Calculated properties

compound  space group  case  functional  remark  result  measured
tetragonal MoO2  -  -  PBE  -  magnetic moment per atom 0.66 Bohr magnetons per atom  -
FeCl2  C2/m, no. 12  [010] axis strained uniaxially by +1%  PBEsol  not the ground state  highest spin magnetic moment among all atomic sites 3.365 μB  unstrained FeCl2 (R-3m): ordered moment = 4.2 μB (for Fe, 4.2 K)
GaSbSe2Te  -  free-standing 2D crystal, biaxial in-plane strain ε = +3%  PBEsol  doubtful  electron affinity χ 5.30 eV  -
TiW  Pm-3m, no. 221  -  revPBE  -  electronic DOS in a window of about ±0.2 eV centered on the Fermi energy 1.617 states/eV per atom; ⟨v_F⟩ 4.595 10⁵ m/s  -
La2Mn5B2  R-3m, no. 166  -  PBE  -  lattice constant a 5.357 Å; cell parameter along the c axis 31.55 Å  -
CaLaAg4Ge4  C2/m, no. 12  -  r2SCAN  -  electronic DOS in a window of about ±0.2 eV centered on the Fermi energy 0.290 states/eV per atom  -
LiMgGa2  P2/m  -  MACE-MPA-0 (machine-learned potential)  -  bulk modulus B 39 GPa  -
HgPbO3  R32, no. 155  -  SevenNet-l3i5 (machine-learned potential)  -  lowest zone-centre optic mode frequency (negative when imaginary) 34.25 cm^-1  -
Ge3CO8  C2  -  HSE06@PBE  -  computed E_gap 5.41 eV  -
Al2NP  P3m1, no. 156  (0001) in-plane biaxial strain of +1%, no out-of-plane cell relaxation  HSE06  -  computed E_gap 0.24 eV  -
Hf2TiVO8  Cm, no. 8  uniaxially strained by -2.25% along [001], zero transverse strain  PBEsol  -  highest spin magnetic moment among all atomic sites 0.909 μB; E_strain 6.159 meV/atom; σ (uniaxial, tension positive) -6.450 GPa  -
ordered In0.5Al0.5P  P-4m2, no. 115  -  GW (G0W0@PBEsol)  -  computed E_gap 2.17 eV  In0.5Al0.5P (alloy, F-43m): smallest direct gap = 2.69 eV (film, 5 K)